Simulation summary

Crystal  Symmetry  lab value  Method  Remark  Result
CdNbPd₂  P4/mmm  -  SevenNet-0 (machine-learned potential)  -  elastic stiffness c44 49.01 GPa; Poisson's ratio ν_H in the Hill approximation 0.416; longitudinal sound velocity v_l (polycrystalline) 4.127 km s⁻¹; transverse acoustic velocity v_T in polycrystalline form 1.567 km s⁻¹; Debye temperature from elastic wave velocities 205.1 K
SrCu₂Te₂  I4/mmm  -  PET-MAD-S 1.6+D3(BJ) (machine-learned potential)  doubtful: the cell is unstable against strain in DFT  elastic stiffness c44 5.38 GPa; Poisson's ratio ν_H in the Hill approximation 0.375
CsPdH₃  P6₃/mmc  -  MACE-MPA-0 (machine-learned potential)  -  elastic stiffness c44 2.93 GPa; Poisson's ratio ν_H in the Hill approximation 0.336
ZrAg₅  P4/mmm  -  PET-OMat-S (machine-learned potential)  -  elastic stiffness c44 44.73 GPa; Poisson's ratio ν_H in the Hill approximation 0.369; longitudinal sound velocity v_l (polycrystalline) 3.585 km s⁻¹; transverse acoustic velocity v_T in polycrystalline form 1.635 km s⁻¹; Debye temperature from elastic wave velocities 207.2 K
FeOsRhGe  F-43m  -  DFT-HSE06  -  elastic stiffness c44 112.8 GPa; maximum spin magnetic moment on a single atom 3.575 μ_B; Poisson's ratio ν_H in the Hill approximation 0.345; longitudinal sound velocity v_l (polycrystalline) 5.251 km s⁻¹; transverse acoustic velocity v_T in polycrystalline form 2.554 km s⁻¹; Debye temperature from elastic wave velocities 358.8 K
SrMgNI  P-6m2  -  PET-OMat-S (machine-learned potential)  -  elastic stiffness c44 14.47 GPa; Poisson's ratio ν_H in the Hill approximation 0.316; longitudinal sound velocity v_l (polycrystalline) 4.051 km s⁻¹; transverse acoustic velocity v_T in polycrystalline form 2.103 km s⁻¹; Debye temperature from elastic wave velocities 248.8 K
SrZnSb  P6₃/mmc  -  PET-OMAD-S (machine-learned potential)  -  elastic stiffness c44 25.68 GPa; Poisson's ratio ν_H in the Hill approximation 0.313; longitudinal sound velocity v_l (polycrystalline) 3.425 km s⁻¹; transverse acoustic velocity v_T in polycrystalline form 1.786 km s⁻¹; Debye temperature from elastic wave velocities 198.3 K
PdAg₂Br₆  P-31m  -  WC  -  elastic stiffness c44 10.33 GPa; Poisson's ratio ν_H in the Hill approximation 0.416; longitudinal sound velocity v_l (polycrystalline) 3.347 km s⁻¹; transverse acoustic velocity v_T in polycrystalline form 1.267 km s⁻¹; Debye temperature from elastic wave velocities 146.4 K
TaW₇  P4/mmm  -  DFT-HSE06  -  elastic stiffness c44 135.4 GPa; Poisson's ratio ν_H in the Hill approximation 0.292; longitudinal sound velocity v_l (polycrystalline) 5.219 km s⁻¹; transverse acoustic velocity v_T in polycrystalline form 2.830 km s⁻¹; Debye temperature from elastic wave velocities 372.8 K
Cs₂AgF₅  P4/mmm  -  DFT-PBEsol  doubtful: it relaxed to a cell whose proportions differ from the given one's by over 8%  elastic stiffness c44 8.39 GPa; Poisson's ratio ν_H in the Hill approximation 0.312; longitudinal sound velocity v_l (polycrystalline) 2.579 km s⁻¹; transverse acoustic velocity v_T in polycrystalline form 1.349 km s⁻¹; Debye temperature from elastic wave velocities 160.3 K
Hg₂SnGeAs₄  I-4  -  SevenNet-0 (machine-learned potential)  -  elastic stiffness c44 13.84 GPa; Poisson's ratio ν_H in the Hill approximation 0.385; longitudinal sound velocity v_l (polycrystalline) 3.087 km s⁻¹; transverse acoustic velocity v_T in polycrystalline form 1.335 km s⁻¹; Debye temperature from elastic wave velocities 147.1 K
rutile tin(IV) oxide  -  C44 103.1 GPa (cassiterite (rutile structure), 298 K), Poisson's ratio 0.29 (single crystal, Voigt-Reuss-Hill average of ultrasonic elastic constants), longitudinal speed of sound 7.02 km/s (rutile), transverse speed of sound 3.84 km/s (rutile), Debye temperature 555 K (single crystal, from elastic constants, from ultrasonic elastic constants)  PET-OMAD-S (machine-learned potential)  -  elastic stiffness c44 87.47 GPa; Poisson's ratio ν_H in the Hill approximation 0.381; longitudinal sound velocity v_l (polycrystalline) 5.980 km s⁻¹; transverse acoustic velocity v_T in polycrystalline form 2.619 km s⁻¹; Debye temperature from elastic wave velocities 382.6 K
CaLaCu₂As₂  P-3m1  -  DFT-PBEsol  -  elastic stiffness c44 45.55 GPa; intraband plasma frequency ω_p (isotropic average) 2.688 eV; basal-plane Drude plasma energy ħω_p 3.116 eV; Drude plasma energy ħω_p along the c axis 1.502 eV; direction-averaged resistivity scaling figure of merit (ρ_0λ) 28.02 10⁻¹⁶ Ω m²; (ρλ)_ab 21.11 10⁻¹⁶ Ω m²
MgCdZnS₃  P3m1  -  MACE-MPA-0 (machine-learned potential)  -  elastic stiffness c44 16.58 GPa; Poisson's ratio ν_H in the Hill approximation 0.343; longitudinal sound velocity v_l (polycrystalline) 4.845 km s⁻¹; transverse acoustic velocity v_T in polycrystalline form 2.370 km s⁻¹; Debye temperature from elastic wave velocities 277.9 K
IrCu₂  P-62m  -  MACE-MPA-0 (machine-learned potential)  -  elastic stiffness c44 10.22 GPa; Poisson's ratio ν_H in the Hill approximation 0.432
HfZr3Pt2N2  P3m1  -  MACE-MPA-0 (machine-learned potential)  -  elastic stiffness c44 61.27 GPa; Poisson's ratio ν_H in the Hill approximation 0.349; longitudinal sound velocity v_l (polycrystalline) 4.472 km s⁻¹; transverse acoustic velocity v_T in polycrystalline form 2.154 km s⁻¹; Debye temperature from elastic wave velocities 287.4 K
PrAuSi  P6₃mc  -  PET-OMat-S (machine-learned potential)  doubtful  elastic stiffness c44 43.93 GPa; Poisson's ratio ν_H in the Hill approximation 0.295; longitudinal sound velocity v_l (polycrystalline) 4.017 km s⁻¹; transverse acoustic velocity v_T in polycrystalline form 2.167 km s⁻¹; Debye temperature from elastic wave velocities 253.9 K
Y₂CdCu₃  P4mm  -  PET-OMat-S (machine-learned potential)  -  elastic stiffness c44 25.64 GPa; Poisson's ratio ν_H in the Hill approximation 0.345; longitudinal sound velocity v_l (polycrystalline) 3.893 km s⁻¹; transverse acoustic velocity v_T in polycrystalline form 1.895 km s⁻¹; Debye temperature from elastic wave velocities 235.9 K
GaInAsN  P3m1  -  PET-OMat-S (machine-learned potential)  -  elastic stiffness c44 9.21 GPa; Poisson's ratio ν_H in the Hill approximation 0.408; Vickers hardness H_V from an empirical formula 2.016 GPa; longitudinal sound velocity v_l (polycrystalline) 3.863 km s⁻¹; transverse acoustic velocity v_T in polycrystalline form 1.523 km s⁻¹; Debye temperature from elastic wave velocities 190.2 K
Hf₂WSn₃  R-3m  -  PET-OMAD-S (machine-learned potential)  -  elastic stiffness c44 62.84 GPa; Poisson's ratio ν_H in the Hill approximation 0.348; longitudinal sound velocity v_l (polycrystalline) 3.952 km s⁻¹; transverse acoustic velocity v_T in polycrystalline form 1.910 km s⁻¹; Debye temperature from elastic wave velocities 232.9 K
MoTa₃Nb₂C₃  P3m1  -  DFT-PBEsol  -  elastic stiffness c44 103.9 GPa; Poisson's ratio ν_H in the Hill approximation 0.285; longitudinal sound velocity v_l (polycrystalline) 6.066 km s⁻¹; transverse acoustic velocity v_T in polycrystalline form 3.327 km s⁻¹; Debye temperature from elastic wave velocities 464.3 K
Ba₅Se₄Te  I4/m  -  PET-OMat-S+D3(BJ) (machine-learned potential)  -  elastic stiffness c44 13.37 GPa; Poisson's ratio ν_H in the Hill approximation 0.263; longitudinal sound velocity v_l (polycrystalline) 3.566 km s⁻¹; transverse acoustic velocity v_T in polycrystalline form 2.022 km s⁻¹; Debye temperature from elastic wave velocities 200.2 K
Zr₄PtCu  I422  -  EAM (force field)  -  elastic stiffness c44 42.76 GPa; Poisson's ratio ν_H in the Hill approximation 0.417; longitudinal sound velocity v_l (polycrystalline) 4.091 km s⁻¹; transverse acoustic velocity v_T in polycrystalline form 1.541 km s⁻¹; Debye temperature from elastic wave velocities 193.1 K
Pd₅Au  P4/mmm  -  PET-OMat-S (machine-learned potential)  -  elastic stiffness c44 60.36 GPa; Poisson's ratio ν_H in the Hill approximation 0.393; longitudinal sound velocity v_l (polycrystalline) 3.997 km s⁻¹; transverse acoustic velocity v_T in polycrystalline form 1.679 km s⁻¹; Debye temperature from elastic wave velocities 225.6 K
MgRuIrGe  F-43m  -  DFT-HSE06  -  elastic stiffness c44 103.5 GPa; Poisson's ratio ν_H in the Hill approximation 0.279; longitudinal sound velocity v_l (polycrystalline) 5.569 km s⁻¹; transverse acoustic velocity v_T in polycrystalline form 3.085 km s⁻¹; Debye temperature from elastic wave velocities 427.3 K
LiAgTaNbO₆  R3  -  MACE-MPA-0+D3(BJ) (machine-learned potential)  -  elastic stiffness c44 53.44 GPa; largest normal-mode wavenumber at the simulation cell's Brillouin-zone center 879.4 cm^-1; energy relative to the composition-weighted average of LiAgTa₂O₆ and LiAgNb₂O₆ in their R3 forms -0.089 meV atom⁻¹; Poisson's ratio ν_H in the Hill approximation 0.300; longitudinal sound velocity v_l (polycrystalline) 5.529 km s⁻¹; transverse acoustic velocity v_T in polycrystalline form 2.953 km s⁻¹
Pb₂CdSnSe₄  R3m  -  DFT-PBEsol  -  elastic stiffness c44 30.46 GPa; Poisson's ratio ν_H in the Hill approximation 0.320; longitudinal sound velocity v_l (polycrystalline) 3.445 km s⁻¹; transverse acoustic velocity v_T in polycrystalline form 1.774 km s⁻¹; Debye temperature from elastic wave velocities 198.9 K
SrAg₂Al  R-3m  -  PET-MAD-S 1.6 (machine-learned potential)  -  elastic stiffness c44 17.76 GPa; Poisson's ratio ν_H in the Hill approximation 0.276; longitudinal sound velocity v_l (polycrystalline) 3.736 km s⁻¹; transverse acoustic velocity v_T in polycrystalline form 2.078 km s⁻¹; Debye temperature from elastic wave velocities 236.5 K
ZnHgS₂  I-42d  -  Stillinger-Weber (force field)  -  elastic stiffness c44 27.31 GPa; largest normal-mode wavenumber at the simulation cell's Brillouin-zone center 448.8 cm^-1; Poisson's ratio ν_H in the Hill approximation 0.360; longitudinal sound velocity v_l (polycrystalline) 4.148 km s⁻¹; transverse acoustic velocity v_T in polycrystalline form 1.939 km s⁻¹; Debye temperature from elastic wave velocities 230.8 K
Al₂PbBr₆  R3  -  PET-OMat-S+D3(BJ) (machine-learned potential)  -  elastic stiffness c44 2.44 GPa; Poisson's ratio ν_H in the Hill approximation 0.304
Ba₂Sr₂Cu  P4/mmm  -  PET-OMat-S (machine-learned potential)  -  elastic stiffness c44 7.98 GPa; Poisson's ratio ν_H in the Hill approximation 0.245; longitudinal sound velocity v_l (polycrystalline) 2.648 km s⁻¹; transverse acoustic velocity v_T in polycrystalline form 1.538 km s⁻¹; Debye temperature from elastic wave velocities 138.3 K
BaRhCoAs₂  I-4m2  -  PET-OMat-S (machine-learned potential)  -  elastic stiffness c44 31.18 GPa; Poisson's ratio ν_H in the Hill approximation 0.315; longitudinal sound velocity v_l (polycrystalline) 3.698 km s⁻¹; transverse acoustic velocity v_T in polycrystalline form 1.923 km s⁻¹; Debye temperature from elastic wave velocities 232.2 K